| Compound | Space group | Case | Functional | Remark | Result | lab value |
|---|---|---|---|---|---|---|
| C2 Hf1 N2 Ti3 | P4/mmm | - | SevenNet-0 (machine-learned potential) | - | heat of formation -1.35 eV atom⁻¹ | - |
| O2 Sr1 Zn1 | R$\bar{3}$m | - | r2SCAN meta-GGA | - | mean atomic volume 18.8 Å^3/atom | O2 Sr1 Zn1 (Pnma): volume = 13.90 Å³/atom (diffraction) |
| CaAu2In | P4/mmm | - | vdW-DF-cx | - | lowest zone-center optical phonon frequency (negative if imaginary) 45.34 1/cm | - |
| Cs2 Cu1 F6 K1 | Fm$\bar{3}$m | -2.4% biaxial strain in the (111) plane | GW (G0W0 from HSE06) | - | computed bandgap 6.63 eV | - |
| Ba2 Cd1 O6 W1 | I4/m | - | HSE06+BSE | - | electron–hole binding energy of the lowest direct excitonic state 1.012 eV; excitation energy of the lowest-lying bright excitonic state 4.216 eV; n(589 nm) with excitonic effects 2.261 | - |
| Ag1 In1 Sc2 | Pmmm | - | MACE-MPA-0 (machine-learned potential) | - | heat of formation -0.38 eV atom⁻¹ | - |
| ordered Bi$_2$Se$_{0.5}$Te$_{2.5}$ | R$\bar{3}$m | - | HSE06 hybrid DFT | - | computed bandgap 0.70 eV | - |
| S2 Se1 Sr5 Te2 | C2/m | - | r2SCAN meta-GGA | - | polycrystalline longitudinal sound velocity 4.272 km s⁻¹; transverse wave speed c$_T$ in a polycrystalline solid 2.531 km s⁻¹; elastic-constant Debye temperature T$_D$ 262.5 K | - |
| Al3 As2 Sb1 | I$\bar{4}$m2 | - | HSE06 hybrid DFT | - | K$_0$ 67 GPa | - |
| Re1 S3 Se1 W1 | P3m1 | - | r2SCAN+D3(BJ) | - | lowest zone-center optical phonon frequency (negative if imaginary) 24.16 1/cm | - |
| LiSb3O4Br2 | Amm2 | on the lattice of LiSb3O4Cl2 | DFT (PBEsol) | - | lowest zone-center optical phonon frequency (negative if imaginary) 81.21 1/cm; relative permittivity ε$_r$ (electronic contribution, averaged over directions) 6.857; directionally averaged long-wavelength refractive index 2.619 | - |
| As2 Ba1 Ni1 | Cmcm | - | DFT-LDA | doubtful: it includes the strain energy of another functional's geometry | heat of formation -0.79 eV atom⁻¹ | - |
| Li2PbGeS4 | I-42m | - | DFT (PBEsol) | without LO-TO splitting | highest phonon wavenumber at q = 0 (without LO–TO splitting) 392 1/cm | - |
| delafossite CuAlO$_2$ | R$\bar{3}$m | +2% biaxial strain in the (10-10) plane | r2SCAN meta-GGA | - | computed minimum direct band gap 2.831 eV | - |
| Cd2 Hf1 O6 Sn1 | R3 | - | MACE-MPA-0 (machine-learned potential) | - | K$_0$ 162 GPa | - |
| Cu3 In1 Mg2 | Cmmm | - | DFT (PBEsol) | - | lowest zone-center optical phonon frequency (negative if imaginary) 53.50 1/cm | - |